{"compound": "tetragonal Sn₂Mn₂Ba", "space_group": "I4/mmm, #139", "system": "applied [100]–[001] shear of +2.25%", "method": "MACE-MPA-0 (machine-learned potential)", "strain energy per atom [meV per atom]": 0.678, "shearing stress (τ) [GPa]": 0.346}
{"compound": "monoclinic InTl₂CsBr₄", "space_group": "P2/m, #10", "system": "lattice fixed to that of RbTl₂InBr₄", "method": "DFT (PBEsol)", "lowest zone-center optical phonon frequency (negative if imaginary) [cm⁻¹]": -26.94, "average electronic part of the relative permittivity": 4.878, "static refractive index n(0) averaged over directions": 2.209}
{"compound": "orthorhombic TaY₃O₇", "space_group": "Cmcm, #63", "method": "BEEF-vdW", "ΔEf [eV/atom]": -3.50}
{"compound": "cubic BiCoTi", "space_group": "F4̄3m, #216", "method": "PET-OMAD-S (machine-learned potential)", "vL (polycrystal) [km/s]": 4.535, "isotropic aggregate VS [km/s]": 2.351, "Debye characteristic temperature from elastic data [K]": 301.6}
{"compound": "tetragonal In₂Ni₄Ir₂BC", "space_group": "I4/mmm, #139", "method": "SOGGA", "average volume per atom [Å³ per atom]": 12.3}
{"compound": "NbO", "space_group": "Pm-3m", "method": "N12", "average volume per atom [Å³ per atom]": 12.2, "experiment": "volume 12.44 Å³/atom (diffraction)"}
{"compound": "MgBeCu2F8", "space_group": "P-1", "method": "HISS", "average volume per atom [Å³ per atom]": 10.3}
{"compound": "Sn3S2Se4", "space_group": "P3m1", "system": "+1% uniaxial strain along [0001]", "method": "HSE06+D3(BJ)", "remark": "without LO-TO splitting", "highest Γ-point phonon frequency [cm⁻¹]": 339}